[r2SCAN] Al5Cu2 (R-3m), +1.6% biaxial strain in the (0001) plane, other dimensions held: density of states within about 0.2 eV of the Fermi energy = 0.333 states/eV per atom, ΔE vs. the undeformed cell = 5.373 meV/atom, average in-plane stress (tensile positive) = 3.578 GPa
[rev-vdW-DF2] Ni2Si6Ti (P-3m1): density of states within about 0.2 eV of the Fermi energy = 0.406 states/eV per atom
[mBEEF] AgAuSr (C2/m): density of states within about 0.2 eV of the Fermi energy = 0.312 states/eV per atom
[r2SCAN] IrSb2 (Fm-3m): density of states within about 0.2 eV of the Fermi energy = 0.450 states/eV per atom, mean Fermi speed = 7.324 10⁵ m/s
[r2SCAN] CuFe4Ta5 (P4/mmm), on the lattice of Hf5Fe4Cu: density of states within about 0.2 eV of the Fermi energy = 0.749 states/eV per atom, spin polarization ratio near the Fermi energy = 37.09 %, highest spin magnetic moment among all atomic sites = 1.758 μB
[HSE06+D3(BJ)] Pt2Se3TaTe3 (P3m1): density of states within about 0.2 eV of the Fermi energy = 0.304 states/eV per atom
[OFR2] Sc2Se (P-3m1): density of states within about 0.2 eV of the Fermi energy = 0.988 states/eV per atom
[HSE06] Al3Cu2 (P-3m1), -1.6% biaxial strain in the (10-10) plane: density of states within about 0.2 eV of the Fermi energy = 0.183 states/eV per atom
[HSE06] CuFe4Hf (F-43m): density of states within about 0.2 eV of the Fermi energy = 0.401 states/eV per atom, spin polarization ratio near the Fermi energy = -2.23 %, shear modulus (VRH average) = 68.50 GPa, Hill Young's modulus EH = 173.7 GPa, C11 = 197.6 GPa, C12 = 88.54 GPa
[r2SCAN] AgPt5Si (P4/mmm): density of states within about 0.2 eV of the Fermi energy = 0.693 states/eV per atom, shear modulus (VRH average) = 63.23 GPa, Hill Young's modulus EH = 172.9 GPa, C11 = 284.8 GPa, C12 = 212.8 GPa, C13 = 170.7 GPa
[LDA] Sc2TaC2 (C2/c), -3% biaxial strain in the (001) plane: density of states within about 0.2 eV of the Fermi energy = 0.413 states/eV per atom
[MS-B86bl] LiO6Zr3 (Cm): density of states within about 0.2 eV of the Fermi energy = 0.343 states/eV per atom
[HSE06] Ta3Co5 (Cmmm), at 8 GPa: density of states within about 0.2 eV of the Fermi energy = 0.337 states/eV per atom
[HSE06] Ni3CuAl2 (P3m1), +2.4% biaxial strain in the (11-20) plane, other dimensions held: density of states within about 0.2 eV of the Fermi energy = 0.422 states/eV per atom, ΔE vs. the undeformed cell = 14.02 meV/atom, average in-plane stress (tensile positive) = 7.282 GPa
[rVV10] GeSSe3W (Pm), on the lattice of SnWSSe3: density of states within about 0.2 eV of the Fermi energy = 0.228 states/eV per atom
[OFR2] PtRu2Sc3 (P4/mmm): density of states within about 0.2 eV of the Fermi energy = 0.446 states/eV per atom
[r2SCAN] C3Ti2Zr (Immm): density of states within about 0.2 eV of the Fermi energy = 0.133 states/eV per atom
[r2SCAN+SOC] Ba2ZnCd (Imm2) (remark: doubtful): density of states within about 0.2 eV of the Fermi energy = 0.910 states/eV per atom
[HISS] MnGa4 (Im-3m), +4.5% shear strain between [110] and [001] (remark: not the ground state): density of states within about 0.2 eV of the Fermi energy = 0.337 states/eV per atom, spin polarization ratio near the Fermi energy = 20.56 %, highest spin magnetic moment among all atomic sites = 3.129 μB; vs expt.: MnGa4 (Im-3m): ordered moment = 0.8 μB (for Mn, at 1.5 K, by neutron powder diffraction, on a polycrystal)
[HSE06] ordered Ta0.75Nb0.25Ru (I4/mmm), +1.6% uniaxial strain along [110]: density of states within about 0.2 eV of the Fermi energy = 0.603 states/eV per atom
[SCAN+rVV10] Fe5Pd2Rh (I4/mmm): density of states within about 0.2 eV of the Fermi energy = 0.869 states/eV per atom, spin polarization ratio near the Fermi energy = -66.80 %, highest spin magnetic moment among all atomic sites = 3.067 μB
[r2SCAN] TiTaCu5Pt (Pmm2): density of states within about 0.2 eV of the Fermi energy = 0.667 states/eV per atom, shear modulus (VRH average) = 45.07 GPa, Hill Young's modulus EH = 124.3 GPa, VRH Poisson's ratio = 0.379, longitudinal sound velocity vl (polycrystalline) = 4.520 km s⁻¹, isotropic aggregate VS = 1.995 km s⁻¹
[LDA] Al4PtRh3 (Im-3m), on the lattice of PtNi3Al4: density of states within about 0.2 eV of the Fermi energy = 0.484 states/eV per atom
[PBEsol] Ba2RuPbS6 (P4/mmm): density of states within about 0.2 eV of the Fermi energy = 0.579 states/eV per atom, spin polarization ratio near the Fermi energy = -40.51 %, highest spin magnetic moment among all atomic sites = 1.708 μB